Simulation summary

Compound  Space group  Case  Theory  Remark  Result  experiment
SOCl2  P21/m  -  DD-RSH-CAM  -  computed smallest direct gap 6.862 eV  -
GaSc3Se3Te3  Pm  -  HSE06 hybrid DFT  -  computed smallest direct gap 1.302 eV  -
NaLi2BiI6  R3  (0001) in-plane biaxial strain of +3%, no out-of-plane cell relaxation  DFT (PBEsol)  -  computed smallest direct gap 2.666 eV  -
Ba6HfO8  Fm-3m  -  HSE06 hybrid DFT  -  computed smallest direct gap 3.833 eV  -
beta-NaFeO2-type zinc germanium dinitride  -  -  HSE06 hybrid DFT  -  computed smallest direct gap 3.290 eV  band gap = 3.2 eV (powder, diffuse reflectance at room temperature)
Ba2ScSbO6  Fm-3m  in the unit cell of Ba2GaSbO6  HISS+SOC  -  computed smallest direct gap 7.440 eV  unstrained Ba2ScSbO6 (Fm-3m): band gap = 4.2 eV (powder, diffuse reflectance)
Cd2ZnSeTe2  Cm  -  HSE12s  -  computed smallest direct gap 1.656 eV  -
monoclinic disilver carbonate  -  -  HSE06 hybrid DFT  -  computed smallest direct gap 2.801 eV  -
TiSnPtS6  P3m1  -  HSE06+D3(BJ)  -  computed smallest direct gap 1.018 eV  -
KNa2Au3SbP  R3m  -  HSE06 hybrid DFT  -  computed smallest direct gap 1.002 eV  -
Ge2C  I-4m2  -  HSE06 hybrid DFT  doubtful  computed smallest direct gap 0.388 eV  -
Zn4SnSiO8  I-4  -  DFT (PBEsol)  -  computed smallest direct gap 1.788 eV  -
CdSe (cadmium(II) selenide)  P4_2/mnm  -  OFR2  -  computed smallest direct gap 0.917 eV  CdSe (hexagonal, P63mc): band gap = 1.7 eV
Fr5CuO2Se  P4/mmm  in the unit cell of Fr5CuO2Po  DFT (PBEsol)  -  computed smallest direct gap 0.252 eV  -
KrCl2 (krypton dichloride)  P4_2/mnm  -  DFT-LDA  -  computed smallest direct gap 2.704 eV  -
CsRbGaInO4  P2/m  -  HSE06 hybrid DFT  -  computed smallest direct gap 3.792 eV  -
MgCdZn3S5  R3m  -  DD-RSH-CAM  -  computed smallest direct gap 3.520 eV  -
SrMg2Ti2O7  Imm2  -  DFT (PBEsol)  -  computed smallest direct gap 2.959 eV  -
Ga2Se2Te  I4_1md  -  HSEsol  -  computed smallest direct gap 2.636 eV  -
SrCdO2  R-3m  -  HSE06 hybrid DFT  -  computed smallest direct gap 3.553 eV  -
YScO3 (yttrium orthoscandate)  Imma  -  r²SCAN0  -  computed smallest direct gap 6.362 eV  -
LiH (lithium hydride)  R3m  biaxially strained by -4.5% in the (0001) plane  TPSSh  -  computed smallest direct gap 4.379 eV; energy relative to the unstrained cell 19.51 meV/atom; mean in-plane stress, positive in tension -7.129 GPa  -
Cd2HgBeS4  R3m  -  HSE06 hybrid DFT  -  computed smallest direct gap 1.907 eV; hole mass (harmonic mean over directions) 0.457 m_e  -
MgZn2O3  I4/mmm  biaxially strained by +0.75% in the (001) plane  DFT (PBEsol)  -  computed smallest direct gap 2.668 eV  MgZn2O3 (alloy, P63mc): band gap = 3.99 eV (film, optical transmission)
ordered Cd0.5Zn0.5Te  P3m1  -  HSE06 hybrid DFT  -  computed smallest direct gap 1.635 eV  -
RbK2TlBr4  P2/m  -  r2SCAN meta-GGA  -  computed smallest direct gap 4.254 eV  -
Cd3MgSTe3  P3m1  -  HSE06 hybrid DFT  -  computed smallest direct gap 1.391 eV  -
K3AlP2  Ibam  -  PBE0  -  computed smallest direct gap 2.235 eV  -
AlSb (aluminium antimonide)  F-43m  sheared by +2.25% between the [110] and [001] axes  TASK  -  computed smallest direct gap 2.867 eV  unstrained AlSb (F-43m): smallest direct gap = 2.22 eV (300 K, optical)
CsAuMgTe2  Cmme  -  r²SCANh  -  computed smallest direct gap 3.271 eV  -
YAuSe2  R-3m  -  DFT (PBEsol)  -  computed smallest direct gap 2.059 eV  -
Cd4Hg2S4TeSe  P1  (001) in-plane biaxial strain of +4.5%, no out-of-plane cell relaxation  MS1  -  computed smallest direct gap 0.366 eV  -